Calculated properties

* In5AlAsNSb4 (Pm, monoclinic): PBE+D3 ΔH_f -0.03 eV atom⁻¹
* Si6CSn2Ge3 (Cm, monoclinic): r2SCAN (remark: doubtful: it includes the strain energy of another functional's geometry) ΔH_f 0.28 eV atom⁻¹
* Mn-Fe-Pt compound MnFePt6 (Fm-3m, cubic): PBEsol (remark: not the ground state) ΔH_f -0.25 eV atom⁻¹
* 1T-PtSe2 (P-3m1): MACE-MPA-0 (machine-learned potential) (remark: doubtful: it includes the strain energy of another functional's geometry) ΔH_f -0.35 eV atom⁻¹
* Ta2NbGe3Si3 (C2, monoclinic): MACE-MPA-0 (machine-learned potential) ΔH_f -0.37 eV atom⁻¹
* CoMoS2Se2 (Cm, monoclinic), 2D form, 1 layer: rev-vdW-DF2 ΔH_f -0.40 eV atom⁻¹
* NaTl (Fd-3m): PBEsol ΔH_f -0.14 eV atom⁻¹ [observed: formation enthalpy -9 kcal/mol (298 K)]
* Nb2Cr2CN (P21/m, monoclinic): PBEsol ΔH_f -0.64 eV atom⁻¹
* strontium aluminum indium sulfide Sr2AlIn3S8 (Pm, monoclinic): PET-OMat-S+D3(BJ) (machine-learned potential) ΔH_f -1.26 eV atom⁻¹
* diniobium carbide (Nb2C) (P-3m1, trigonal): PBE ΔH_f -0.55 eV atom⁻¹ [observed: Nb2C (β, hexagonal): formation enthalpy -195.1 kJ/mol (298 K)]
* fluorite-type Al2Cu (Fm-3m): PBEsol (remark: doubtful: it includes the strain energy of another functional's geometry) ΔH_f -0.18 eV atom⁻¹ [observed: Al2Cu (θ, I4/mcm): formation enthalpy -40.2 kJ/mol, or -0.139 eV/atom]
* magnesium copper chloride Mg3CuCl8 (P2/m, monoclinic): LDA (remark: doubtful: it includes the strain energy of another functional's geometry) ΔH_f -1.66 eV atom⁻¹
* Sn3Ge2Si (P3m1, trigonal): SevenNet-l3i5 (machine-learned potential) ΔH_f 0.09 eV atom⁻¹
* Sr6SnPbO2 (Fm-3m): MACE-MPA-0 (machine-learned potential) ΔH_f -1.54 eV atom⁻¹
* calcium vanadium tantalum oxide Ca2VTaO6 (P4/mmm, tetragonal): PBE ΔH_f -2.81 eV atom⁻¹
* Pb2Ge2SeS2Te3 (Cm, monoclinic): optB88-vdW (remark: doubtful: it includes the strain energy of another functional's geometry) ΔH_f -0.14 eV atom⁻¹
* scandium indium nitride ScInN2 (C2/m, monoclinic): PBE (remark: doubtful: it includes the strain energy of another functional's geometry) ΔH_f -0.80 eV atom⁻¹
* Si3GeN4O2 (P1, triclinic): RPBE (remark: doubtful: it includes the strain energy of another functional's geometry) ΔH_f -1.15 eV atom⁻¹
* sodium copper sulfide NaCu4S4 (P-3m1, trigonal): MACE-MPA-0 (machine-learned potential) ΔH_f -0.38 eV atom⁻¹
* hafnium germanate (HfGeO4) (P2/c, monoclinic): PBEsol ΔH_f -2.62 eV atom⁻¹
* CePt2Si2 (P4/nmm): SevenNet-l3i5 (machine-learned potential) ΔH_f -1.10 eV atom⁻¹
* V-Ru-Fe compound V2RuFe (P4/mmm, tetragonal): PBE (remark: doubtful: it includes the strain energy of another functional's geometry) ΔH_f -0.18 eV atom⁻¹
* Sn2Si3Ge5 (R3m, rhombohedral): PBEsol ΔH_f 0.08 eV atom⁻¹
* beta-SrSi2 (I41/amd): PBE+D3 (remark: doubtful: it includes the strain energy of another functional's geometry) ΔH_f -0.35 eV atom⁻¹ [observed: formation enthalpy -120.9 kJ/mol (298 K, Knudsen effusion mass spectrometry and weight loss)]
* Cs6OBr3Cl (R-3c, rhombohedral): PBEsol ΔH_f -1.73 eV atom⁻¹
* strontium titanium tin oxide Sr2TiSnO6 (Fm-3m, cubic): r2SCAN (remark: doubtful: it includes the strain energy of another functional's geometry) ΔH_f -2.99 eV atom⁻¹
* Si5CGe4 (Imm2): PET-OMat-S (machine-learned potential) ΔH_f 0.14 eV atom⁻¹
* Al2CTe (R3m): SevenNet-0 (machine-learned potential) ΔH_f -0.01 eV atom⁻¹
* CuSeS (Pmn21, orthorhombic): PBE ΔH_f -0.08 eV atom⁻¹
* cesium magnesium zinc fluoride Cs2MgZnF6 (Fm-3m, cubic): PBEsol ΔH_f -2.86 eV atom⁻¹
* WGeSi (C2/m, monoclinic): PBE ΔH_f -0.12 eV atom⁻¹
* Sn3CSi8 (Cm, monoclinic): PET-OMAD-S (machine-learned potential) ΔH_f 0.15 eV atom⁻¹